Calculated properties

orthorhombic praseodymium gold phosphide (Pr2AuP3) [Pnma, No. 62], (100)-oriented surface
functional: DFT-r2SCAN
remark: perhaps lowered by a distortion
specific surface energy: 0.93 J m⁻²

tetragonal strontium platinum titanium oxide (Sr2PtTiO6) [I4/m, No. 87], point defect F(i)
functional: the study of a defect (r²SCAN, against HSE06's band edges, with one trapped carrier's self-interaction removed)
defect formation energy at mid-gap under the most favorable growth conditions: 3.44 eV
interstitial formation energy at mid-gap (elemental reference): -0.21 eV

orthorhombic calcium indium iodide (CaInI3) [Cmcm, No. 63]
functional: HSEsol
calculated energy band gap: 3.39 eV

orthorhombic Ti-Mo-Ni compound Ti3MoNi [Cmcm, No. 63]
functional: DFT-r2SCAN
volume: 14.9 Å3/atom

monoclinic CuSi2Sb3 [Cc, No. 9]
functional: DFT-r2SCAN
volume: 26.4 Å3/atom

kesterite AgCuZnSnSe4
functional: the study of doping limits (r²SCAN+rVV10, against HSE06's band edges)
EC − EF at the n-type doping limit: 0.14 eV
p-type doping limit above the VBM: 0.13 eV
min(n-type doping limit below CBM, p-type doping limit above VBM): 0.13 eV

tetragonal strontium gallium telluride (SrGa2Te4) [I422, No. 97]
functional: DFT-r2SCAN
calculated density: 5.20 g/cm³
signed distance to the hull of all other phases (positive above): 12 meV per atom
E_coh per atom: 3.24 eV atom⁻¹

tetragonal cesium strontium phosphide (CsSrP) [P4/nmm, No. 129]
functional: the study of doping limits (r²SCAN, against HSE06's band edges)
EC − EF at the n-type doping limit: -0.25 eV

monoclinic aluminum zirconium nitride (AlZr6N3) [P2_1/m, No. 11]
functional: DFT-r2SCAN
enthalpy of formation: -1.26 eV atom⁻¹

hexagonal Nd5Ge3N [P6_3/mcm, No. 193]
functional: DFT-r2SCAN
elastic shear modulus: 44 GPa
Young's modulus E: 111 GPa

cubic CdPo [F-43m, No. 216]
functional: DFT-r2SCAN
volume: 38.5 Å3/atom
observed: volume 37.01 Å³/atom (diffraction)

rhombohedral copper germanide (CuGe64) [R-3m, No. 166], point defect Ne(i)
functional: DFT-r2SCAN
remark: with the framework broken
binding energy of a single interstitial Ne atom: -1.72 eV